orthorhombic strontium lanthanum niobium oxide Sr2LaNbO6 (space group Pmm2) by LDA (remark: doubtful) → mh* (harmonic average over directions) 2.724 m_0
SnSi4C5 (space group I-4m2) by BLYP (remark: doubtful) → mh* (harmonic average over directions) 0.569 m_0
hexagonal strontium rhenium hydride Sr3ReH7 (space group P63/mmc) by GGA-PBEsol → unit cell dimension a 5.436 Å, c 12.90 Å, volumetric mass density 4.588 g/cc, mean nearest-neighbor separation 2.034 Å
cubic yttrium aluminum gallium carbide Y6AlGaC2 (space group Fm-3m) by GGA-PBEsol → computed band-gap energy 0.00 eV
trigonal HfMoCN (space group P3m1) by MACE-MPA-0 (machine-learned potential) → volume per atom 11.3 Å^3/atom
trigonal AlBN2 (space group P3m1) by LDA (remark: doubtful: it includes the strain energy of another functional's geometry) → formation energy per atom -0.99 eV atom⁻¹
cubic tungsten sulfide WS2 (space group Fd-3m) by GGA-PBE → formation energy per atom -0.44 eV atom⁻¹; vs expt.: WS2 (P63/mmc): formation enthalpy = -259.4 kJ/mol (thermochemical tables)
orthorhombic titanium silicide TiSi (space group Cmmm), +1% [100] uniaxial strain by LDA → computed band-gap energy 0.00 eV; vs expt.: unstrained TiSi (Pnma): band gap = 0 eV (metallic, no gap)
tetragonal potassium lithium tin nitride KLiSnN2 (space group P-4m2) by GGA-PBEsol → lowest zone-center optical phonon frequency (negative if imaginary) 90.22 cm-1
In2Ga4Se3S3, two-dimensional (2D) nanosheet by GGA-PBEsol → computed band-gap energy 1.96 eV
rhombohedral scandium indium nitride ScInN2 (space group R-3m) by GGA-PBEsol → average electron effective mass 0.69 m_0
trigonal Ga8Se7S (space group P3m1), biaxially strained by -3.6% in the (0001) plane by PBE+D3 → average electron effective mass 0.53 m_0
orthorhombic GaAlNAs (space group Pmm2), -0.75% [100] uniaxial strain by GGA-PBE → N(E) within ~0.2 eV of EF 0.169 states/eV per atom, ⟨vF⟩ 4.971 10⁵ m/s, elastic strain energy 0.365 meV/atom, axial stress under uniaxial loading (tensile positive) -0.669 GPa
rhombohedral scandium gallium oxide ScGaO3 (space group R3c), -2% [0001] uniaxial strain by GGA-PBEsol (remark: doubtful) → mh* (harmonic average over directions) 1.944 m_0
orthorhombic CdZnSeO (space group I212121) by GGA-PBEsol (remark: without LO-TO splitting) → highest Γ-point phonon frequency 483 cm-1
PdTe2, sheet, -2% biaxial strain in its plane by GGA-PBEsol (remark: without LO-TO splitting) → highest Γ-point phonon frequency 232 cm-1
orthorhombic hafnium zirconium carbide Hf2ZrC3 (space group Cmcm), biaxially strained by -1.6% in the (001) plane by PET-OMat-S (machine-learned potential) → elastic strain energy 11.47 meV/atom, mean in-plane stress σ∥ (positive = tensile) -9.340 GPa
Bi2SeTe2, two-dimensional (2D) nanosheet, -1% in-plane uniaxial strain perpendicular to the shortest lattice vector by GGA-PBE (remark: doubtful: the k-points may have missed a band edge, or a crossing of bands) → computed band-gap energy 1.03 eV
tetragonal rubidium silver chloride RbAgCl2 (space group P4/mmm) by PET-OMat-S (machine-learned potential) (remark: without LO-TO splitting) → highest Γ-point phonon frequency 205 cm-1
Sn2S3Se (space group P3m1), +3% biaxial strain in the (11-20) plane, other dimensions held by PBE0@PBE → computed minimum vertical band gap 2.414 eV
orthorhombic molybdenum manganese carbide Mo3MnC3 (space group Cmcm) by GGA-PBE → formation energy per atom 0.14 eV atom⁻¹
trigonal indium gallium aluminum arsenide InGaAlAs3 (space group P3m1) by GFN1-xTB (tight binding) → lowest zone-center optical phonon frequency (negative if imaginary) 14.47 cm-1
rhombohedral AlB2P3 (space group R32) by PET-OMAD-S (machine-learned potential) → formation energy per atom 0.14 eV atom⁻¹
Hg3STe2 (space group I-4m2) by MACE-MPA-0 (machine-learned potential) → lowest zone-center optical phonon frequency (negative if imaginary) 21.71 cm-1
Mg2Zn3O5 (space group Imm2) by GGA-PBEsol (remark: without LO-TO splitting) → highest Γ-point phonon frequency 577 cm-1
gallium telluride GaTe, two-dimensional (2D) nanosheet by GGA-PBEsol → mean nearest-neighbor separation 2.551 Å, thickness d from the bottommost to the topmost atom 4.990 Å, unit cell dimension a 4.051 Å, average nearest-neighbor distance at the 3-coordinate Te site 2.665 Å
orthorhombic dysprosium nickel phosphide Dy2Ni2P3 (space group Cmcm) by GGA-PBE → formation energy per atom -0.99 eV atom⁻¹
Tl3NbSe4 (space group I-43m) by GGA-PBE → volumetric mass density 6.526 g/cc, mean nearest-neighbor separation 2.743 Å, unit cell dimension a 8.042 Å, average nearest-neighbor distance at the 4-coordinate Nb site 2.419 Å
orthorhombic Ru2CoNi intermetallic (space group Pmmm) by GGA-PBEsol → N(E) within ~0.2 eV of EF 1.307 states/eV per atom, ⟨vF⟩ 3.362 10⁵ m/s, spin polarization around the Fermi energy -5.19 %, maximum site-projected spin moment 1.039 μB
tetragonal scandium cobalt oxide ScCoO3 (space group P4mm), under 3 GPa pressure by TPSS (remark: doubtful) → spin polarization around the Fermi energy -67.06 %
tetragonal TlSbO2 (space group P4mm) by MACE-MPA-0+D3(BJ) (machine-learned potential) → G_VRH 12.20 GPa, E_VRH 30.97 GPa, C11 63.17 GPa, C12 61.67 GPa, C13 9.07 GPa, C33 11.77 GPa
PdAg7 (space group Pmm2) by GGA-PBEsol → volume per atom 16.4 Å^3/atom